Computed values

HISS gives a (112̄0)-oriented surface of rhombohedral InGaNAs (space group R3m, rhombohedral) (7.4 Å film) a theoretical minimum direct energy gap of 1.153 eV.
HSE12s predicts that a (001)-oriented surface of orthorhombic K₂Ag₂GeS₄ (space group Fddd, orthorhombic) (5.2 Å film) has a theoretical minimum direct energy gap of 3.625 eV.
optPBE-vdW gives the (11-20) surface of W2TiSiC4 (space group P3m1) (8.0 Å film) (remark: doubtful: the gap is so narrow that the bands may be crossed or inverted) a theoretical minimum direct energy gap of 0.109 eV.
hybrid DFT (HSE06) predicts that a (112̄0)-oriented surface of trigonal TiSi₂C₃ (space group P3m1, trigonal) (9.4 Å film) has a theoretical minimum direct energy gap of 1.676 eV.
TASK gives the (110) surface of LiO (space group Pnma) (7.9 Å film) a theoretical minimum direct energy gap of 3.847 eV. When bulk LiO (P63/mmc) is measured, the optical gap is 3.0 eV (powder, 295 K, UV/Vis diffuse reflectance).
hybrid DFT (HSE06) predicts that the (11-20) surface of CsY2TlSe4 (space group P-6m2) (10.3 Å film) has a theoretical minimum direct energy gap of 2.587 eV.
HSE03 gives a (100)-oriented surface of α-TeO₂ (12.1 Å film) a theoretical minimum direct energy gap of 3.885 eV. Experiment gives bulk TeO2 (alpha-TeO2 (paratellurite), P41212) a smallest direct gap of 3.79 eV (powder, diffuse reflectance spectroscopy).
hybrid DFT (HSE06) gives a (010)-oriented surface of monoclinic K₂PbSeTe (space group P2₁/m, monoclinic) (13.5 Å film) a theoretical minimum direct energy gap of 1.829 eV.
hybrid DFT (HSE06) gives a (101)-oriented surface of TlSe-type TlInTe₂ (8.1 Å film) a theoretical minimum direct energy gap of 1.670 eV.
hybrid DFT (HSE06) gives hexagonal LuTeH (space group P6̄m2, hexagonal) a theoretical minimum direct energy gap of 2.255 eV and a hole eff. mass (directional harmonic avg.) of 0.188 mₑ.
TM gives a (112̄0)-oriented surface of rhombohedral RbBiF₆ (space group R3̄, rhombohedral) (15.7 Å film) a theoretical minimum direct energy gap of 3.423 eV.
HISS predicts that a (100)-oriented surface of orthorhombic AgPS (space group Pnma, orthorhombic) (17.7 Å film) has a theoretical minimum direct energy gap of 1.462 eV.
HSE12 gives a (112̄0)-oriented surface of trigonal LaCuS₂ (space group P3m1, trigonal) (6.1 Å film) a theoretical minimum direct energy gap of 2.875 eV.
HSE06+D3(BJ) gives a nanosheet of orthorhombic Sn₂ZnO₃ (space group Pmn2₁, orthorhombic) (1 layer) a theoretical minimum direct energy gap of 3.035 eV.
DFT (PBEsol) gives a (010)-oriented surface of monoclinic KNaTl₂O₂ (space group Cm, monoclinic) (5.3 Å film) a theoretical minimum direct energy gap of 0.813 eV.
DFT (PBEsol) predicts that tetragonal CaBiO₂I (space group I4mm, tetragonal) has a theoretical minimum direct energy gap of 2.351 eV.
hybrid DFT (HSE06) gives a (100)-oriented surface of orthorhombic KNa₂P (space group Pmmn, orthorhombic) (4.9 Å film) a theoretical minimum direct energy gap of 0.861 eV.
hybrid DFT (HSE06) predicts that orthorhombic TlSbO₄ (space group Cmmm, orthorhombic) has a theoretical minimum direct energy gap of 1.231 eV.
rVV10 gives a nanosheet of monoclinic Sn₄PtS₃Se₇ (space group Cm, monoclinic) (2 layers) a theoretical minimum direct energy gap of 0.703 eV.
DFT (r2SCAN) predicts that a (111)-oriented surface of ceria (CeO₂) (space group Fm3̄m, cubic) (15.6 Å film) has a theoretical minimum direct energy gap of 2.207 eV. Measurements on bulk CeO2 (cubic fluorite, Fm-3m) find a smallest direct gap of 3.27 eV (powder, UV-vis absorption).
HISS predicts that a (112̄0)-oriented surface of rhombohedral Ba₂AuN (space group R3m, rhombohedral) (6.0 Å film) has a theoretical minimum direct energy gap of 1.385 eV.
hybrid DFT (HSE06) gives a (010)-oriented surface of orthorhombic GaTaO₄ (space group Pna2₁, orthorhombic) (4.6 Å film) a theoretical minimum direct energy gap of 5.059 eV.
hybrid DFT (HSE06) predicts that the (101) surface of LaNbO4 (space group I41/a) (4.9 Å film) has a theoretical minimum direct energy gap of 5.777 eV. Measurements on LaNbO4 (C2/c) find an optical gap of 4.35 eV (from a fit that allows for excitons, at an unstated temperature, by diffuse reflectance, on a powder).
hybrid DFT (HSE06) predicts that a (110)-oriented surface of orthorhombic La₂OSe₂ (space group Cmc2₁, orthorhombic) (4.0 Å film) has a theoretical minimum direct energy gap of 2.649 eV.
r2SCAN+D3(BJ)-ATM+SOC predicts that a nanosheet of monoclinic InSbSTe₂ (space group Pm, monoclinic) (2 layers) has a theoretical minimum direct energy gap of 0.401 eV.
HISS gives a (110)-oriented surface of tetragonal HfS (space group I4₁md, tetragonal) (17.9 Å film) a theoretical minimum direct energy gap of 0.569 eV.
HSE12 gives a (001)-oriented surface of monoclinic SnGeO₄ (space group C2/m, monoclinic) (22.3 Å film) a theoretical minimum direct energy gap of 4.612 eV.
HISS gives a (100)-oriented surface of tetragonal BaIn₂Te₄ (space group I422, tetragonal) (16.9 Å film) a theoretical minimum direct energy gap of 2.120 eV.
hybrid DFT (HSE06) gives orthorhombic Cd₅Se₂Te₃ (space group Imm2, orthorhombic) a theoretical minimum direct energy gap of 1.305 eV.
r2SCAN+D3(BJ)-ATM gives Ga5P3As2 (space group Cm) a theoretical minimum direct energy gap of 1.669 eV. In experiments on GaP0.6As0.4 (alloy, F-43m), the smallest direct gap is 2.16 eV (polycrystal, 1e+17 carriers per cm³, 300 K, electroreflectance).
hybrid DFT (HSE06) predicts that the (100) surface of In6PSb5 (space group C2) (20.4 Å film) has a theoretical minimum direct energy gap of 0.810 eV.
hybrid DFT (HSE06) predicts that a (110)-oriented surface of orthorhombic Cd₂ZnSSe₂ (space group Cmc2₁, orthorhombic) (12.4 Å film) has a theoretical minimum direct energy gap of 1.875 eV.